Simulation summary

HSE06 predicts that a sheet of CaMnCl6 (space group C2) (2 layers) has a maximum local spin moment of 3.307 Bohr magnetons. vdW-DF-cx gives Mg$_2$CrCo$_3$S$_8$ (space group No. 166) (remark: not the ground state) a maximum local spin moment of 2.827 Bohr magnetons. PBEsol+U predicts that orthorhombic perovskite KMnF$_3$ (space group No. 62) (remark: not the ground state) has a maximum local spin moment of 4.672 Bohr magnetons. Experimentally, it has an ordered moment of 4.8 μB (for Mn, give or take 0.2, at 10 K, by neutron diffraction, on a powder). HSE06 predicts that Mn at the Ru position (MnRu) in La$_5$Ru$_3$Al$_2$ (space group No. 199) (1 in 12) has a maximum local spin moment of 4.115 Bohr magnetons.